Mn2SbPb [P-6m2, No. 187], (0001) in-plane biaxial strain of -1%
functional: DFT-PBEsol
density of states within about 0.2 eV of the Fermi level: 0.525 states/eV per atom
mean Fermi velocity: 4.980 10⁵ m/s
spin polarisation near the Fermi level: -14.22 %
largest spin moment on one atom: 3.468 μB

ordered TiNCl0.5Br0.5 [Pmm2, No. 25]
functional: PBE+D3(BJ)
remark: doubtful
mean electronic relative permittivity: 10.75
long-wavelength refractive index (mean over directions): 3.278

Pt5InSi [P4/mmm, No. 123]
functional: MACE-MPA-0 (machine-learned potential)
formation energy: -0.55 eV per atom

Mo2Ru5Co [Amm2, No. 38], (010) in-plane biaxial strain of +2%
functional: LAK
volume: 14.5 Å³ per atom

Ru2IrNi [Pmm2], +1.5% uniaxial strain along [100]
functional: DFT-PBEsol
volume: 13.0 Å³ per atom

PbAl2HfO6 [I-42m]
functional: DFT-PBEsol
formation energy: -2.61 eV per atom

TaSbO5 [Pmc21, No. 26]
functional: PET-OMat-S (machine-learned potential)
remark: without LO-TO splitting
highest zone-center phonon: 957 cm⁻¹

rock-salt indium mononitride
functional: DFT-PBEsol
lattice constant a: 4.641 Å
density: 8.561 g/cm³
mean distance to the nearest neighbour: 2.320 Å
measured: InN (wurtzite, P63mc): density 6810 kg/m³ (300 K)

TiSiC2 [P3m1, No. 156], -2% axial strain in the [0001] direction
functional: hybrid DFT (HSE06)
theoretical smallest direct gap: 2.271 eV

TiTaAg2 [P4/mmm, No. 123]
functional: DFT-PBEsol
density of states within about 0.2 eV of the Fermi level: 1.014 states/eV per atom
mean Fermi velocity: 4.192 10⁵ m/s
largest spin moment on one atom: 0.000 μB

LiMnAsO4 [Pnma]
functional: PBE+U
magnetic moment: 0.00 μB per atom

alpha-germanium(II) selenide
functional: rev-vdW-DF2
volume: 23.6 Å³ per atom
measured: volume 22.91 Å³/atom (diffraction)

CaCdSn2 [P4/mmm, No. 123]
functional: PBE+SOC
density of states within about 0.2 eV of the Fermi level: 0.416 states/eV per atom

Pb2ZrSnO6 [I4mm], on the lattice of Pb2ZrTiO6
functional: vdW-DF-cx
electron effective mass: 0.30 electron masses

ordered Ba0.5Sr0.5ZrO3 [Imm2, No. 44], (010) in-plane biaxial strain of -1%
functional: SevenNet-l3i5+D3(BJ) (machine-learned potential)
volume: 14.4 Å³ per atom

Li2PdO2 [C2/m, No. 12]
functional: DFT (LDA)
remark: doubtful: it includes the strain energy of another functional's geometry
energy relative to the Immm order: 211.6 meV/atom

antifluorite Na2S [Fm-3m]
functional: DFT-PBEsol
shear modulus (Hill average): 18.30 GPa
Young's modulus (Hill average): 45.46 GPa
elastic constant C44: 17.58 GPa
transverse speed of sound in a polycrystal: 3.118 km/s
elastic Debye temperature: 362.3 K
measured: C44 21.3 GPa (antifluorite)

SrIn2Ag [P4/mmm]
functional: DFT-PBEsol
formation energy: -0.27 eV per atom

NaInSe2 [R-3m, No. 166], -1.2% axial strain in the [1-100] direction
functional: DFT-PBEsol
lowest optical phonon at the zone centre (negative if imaginary): 92.76 cm⁻¹

ordered Sn0.125Si0.375Ge0.5 [R3m, No. 160], (0001) in-plane biaxial strain of -0.75%
functional: GFN1-xTB (tight binding)
density of states within about 0.2 eV of the Fermi level: 0.059 states/eV per atom
energy relative to the unstrained cell: 1.246 meV/atom
mean in-plane stress, positive in tension: -1.024 GPa

NbSi5C6 [P3m1, No. 156], +1.6% equibiaxial strain in (0001), other strain components zero
functional: DFT-PBEsol
mean distance to the nearest neighbour: 1.924 Å
shortest distance from Si to its first shell of neighbours: 1.901 Å
longest distance from Si to its first shell of neighbours: 1.930 Å

3R-MoSSe
functional: PBE+D3(BJ)
density: 6.271 g/cm³
mean distance to the nearest neighbour: 2.443 Å
lattice constant a: 3.215 Å
lattice constant c: 18.37 Å
mean distance from the Mo site to its 6 nearest neighbours: 2.464 Å

TaAg3 [Pm-3m, No. 221]
functional: PET-OMat-S (machine-learned potential)
volume: 18.2 Å³ per atom

MoS2, sheet, -0.5% biaxial strain in its plane
functional: MACE-MPA-0+D3(BJ) (machine-learned potential)
energy relative to the unstrained cell: 0.712 meV/atom
mean in-plane stress, positive in tension: -0.759 N/m